Computed values

Compound; Symmetry; Case; experiment; Functional; Remark; Result
ZrMoWO8; Cm, monoclinic; +1.5% uniaxial strain parallel to [010]; -; GW (G₀W₀@HSE06); -; calculated lowest direct band-gap energy E_dir 5.066 eV
Ta2IrAl5; C2/m, monoclinic; -; -; DFT (LDA); -; density of states within about 0.2 eV of the Fermi energy 0.531 states/eV per atom
Mg4Au3In; R-3m, rhombohedral; -; -; mBEEF; -; cell volume per atom 18 A^3/atom
Y2ScBiS6; C2/m, monoclinic; -; -; WC; doubtful: it includes the strain energy of another functional's geometry; ΔEf -1.7 eV/atom
Pt2AgCu2; I4mm, tetragonal; -; -; DFT-r2SCAN; -; ΔEf 0.0 eV/atom
Cr4RuIr4; Imm2, orthorhombic; -; -; DFT-r2SCAN; doubtful: the average over energy may be far from the value at the Fermi level itself, and can even change the other way; density of states within about 0.2 eV of the Fermi energy 1.080 states/eV per atom
Y5S7; C2/m, monoclinic; -; -; GAM; doubtful: it includes the strain energy of another functional's geometry; ΔEf -1.7 eV/atom
CaNiO3; Pm-3m; -; -; HSE12s; -; "elastic constant C11 119.7 GPa; elastic constant C12 146.1 GPa; elastic constant C44 12.07 GPa"
ZrSnTeS2Se; Cm, monoclinic; -; -; r²SCAN+rVV10; -; cell volume per atom 27 A^3/atom
InSb; Pmna, orthorhombic; +3% axial strain along [001] at fixed cross-section; -; v2-sregTM; -; density of states within about 0.4 eV of the Fermi energy 0.555 states/eV per atom
Fe3Ni; Immm, orthorhombic; -; -; SOGGA; -; cell volume per atom 11 A^3/atom
WAl8; I4/mmm, tetragonal; ε_biax = +2% in the (001) plane; -; DFT-PBEsol; -; "density of states within about 0.2 eV of the Fermi energy 0.475 states/eV per atom; E_strained − E_unstrained 5.710 meV atom⁻¹; ⟨σ∥⟩ (tension positive) 2.635 GPa"
MgCd2SSe2; Imm2; -; -; DFT-PBEsol; -; cell volume per atom 26 A^3/atom
Ti2CoPd2Si4; P-3m1; -0.8% uniaxial strain along [11-20]; -; DFT-r2SCAN; -; "density of states within about 0.2 eV of the Fermi energy 0.570 states/eV per atom; E_strained − E_unstrained 0.336 meV atom⁻¹; uniaxial stress (tension positive) -1.014 GPa"
CoPt; P4/nmm; -; CoPt (P4/mmm): net moment 1.2 μB/atom; DFT-PBEsol; -; net magnetization 1.0 μ_B/atom
Ti2PtAl3; P63/mmc, hexagonal; -; -; EAM (force field); doubtful: it relaxed to a cell whose proportions differ from the given one's by over 8%; lowest zone-centre optic mode frequency (negative when imaginary) -58.44 cm^-1
Ca2CuGa3Al4; P-4m2; -; -; optB88-vdW; -; ΔEf -0.4 eV/atom
Al2TeS4; C2/m, monoclinic; -; -; r²SCAN+D3(BJ); -; ΔEf -0.9 eV/atom
Pb4SnSe3Te2; R3m, rhombohedral; -; -; DFT-r2SCAN; doubtful; orientationally averaged effective hole mass (harmonic average) 0.114 mₑ
SnHg4S2Te3; I4mm; -; -; PET-OMAD-S (machine-learned potential); -; cell volume per atom 25 A^3/atom
Nb2TaMoSe8; Pmm2, orthorhombic; -; -; DFT (LDA); -; density of states within about 0.4 eV of the Fermi energy 0.639 states/eV per atom
Sn2GeS6; R-3, rhombohedral; -; -; rev-vdW-DF2; -; calculated VBM–CBM gap 1.0 eV
Cd2GeSe4; Aem2, orthorhombic; -; -; DFT-PBEsol; doubtful: it relaxed to a cell whose proportions differ from the given one's by over 8%; ΔEf -0.4 eV/atom
Lu2AlNbO7; Cm; +0.8% biaxial strain in the (001) plane; -; vdW-DF-cx; -; calculated VBM–CBM gap 3.9 eV